Calculated properties

compound; space group; case; theory; result; experiment
rock-salt GeTe; Fm-3m; at 2 GPa; DFT-PBEsol; "a 5.832 Å; density 6.705 g/cm3; average nearest-neighbor distance ⟨dNN⟩ 2.916 Å; mean distance between the tellurium site and the 6 closest atoms 2.916 Å"; "GeTe (cubic, Fm-3m) at ambient pressure: density 6.16 g/cm³ (298 K); GeTe (rocksalt, Fm-3m) at ambient pressure: a = 6.01 Å"
MnP-type platinum monosilicide; -; -; DFT-r2SCAN; "a 5.621 Å; b lattice parameter 3.613 Å; c 5.946 Å; density 12.28 g/cm3; average nearest-neighbor distance ⟨dNN⟩ 2.418 Å; shortest Pt–X distance (X in the first shell) 2.418 Å"; a = 5.577, b = 3.587, c = 5.916 Å (diffraction, on the paper's own axes), density 12.4 g/cm³ (orthorhombic, 298 K)
SnSi5; P3m1; -1.2% biaxial strain in the (0001) plane; DFT-r2SCAN; "a 3.928 Å; c 9.829 Å; density 3.276 g/cm3; average nearest-neighbor distance ⟨dNN⟩ 2.379 Å; shortest Si–X distance (X in the first shell) 2.337 Å; distance from silicon to the furthest atom in its first coordination sphere 2.592 Å"; -
Cu2WS2Se2; Fmm2, no. 42; +1.6% [010] uniaxial strain; PBE+D3(BJ); "a 7.575 Å; b lattice parameter 7.940 Å; c 10.14 Å; density 5.803 g/cm3; average nearest-neighbor distance ⟨dNN⟩ 2.297 Å; shortest Se–X distance (X in the first shell) 2.373 Å"; -
RhCu; P-6m2, no. 187; biaxially strained by +1% in the (0001) plane; DFT-PBEsol; "a 2.650 Å; c 4.229 Å; density 10.74 g/cm3; average nearest-neighbor distance ⟨dNN⟩ 2.610 Å; shortest Rh–X distance (X in the first shell) 2.610 Å; distance from rhodium to the furthest atom in its first coordination sphere 2.650 Å"; -
cobalt monoaluminide; P2_13, no. 198; biaxially strained by +1.2% in the (111) plane; DFT-PBEsol; "a 4.566 Å; density 5.995 g/cm3; average nearest-neighbor distance ⟨dNN⟩ 2.371 Å; shortest Al–X distance (X in the first shell) 2.353 Å; distance from aluminum to the furthest atom in its first coordination sphere 2.853 Å; out-of-plane strain ε⊥ for the (111) orientation -0.975 %"; unstrained CoAl (Pm-3m): density 6.04 g/cm³ (given as specific gravity)
Ba2HfZrO6; P4/mmm, no. 123; -; DFT-PBEsol; "a 4.172 Å; c 8.347 Å; density 7.319 g/cm3; average nearest-neighbor distance ⟨dNN⟩ 2.254 Å; shortest Hf–X distance (X in the first shell) 2.072 Å; distance from hafnium to the furthest atom in its first coordination sphere 2.086 Å"; -
aluminium; Fm-3m, no. 225; -; DFT-PBEsol; "a 4.012 Å; density 2.775 g/cm3; average nearest-neighbor distance ⟨dNN⟩ 2.837 Å"; a = 4.049 Å (cubic, 300 K), density 2.7 g/cm³ (cubic, 293 K)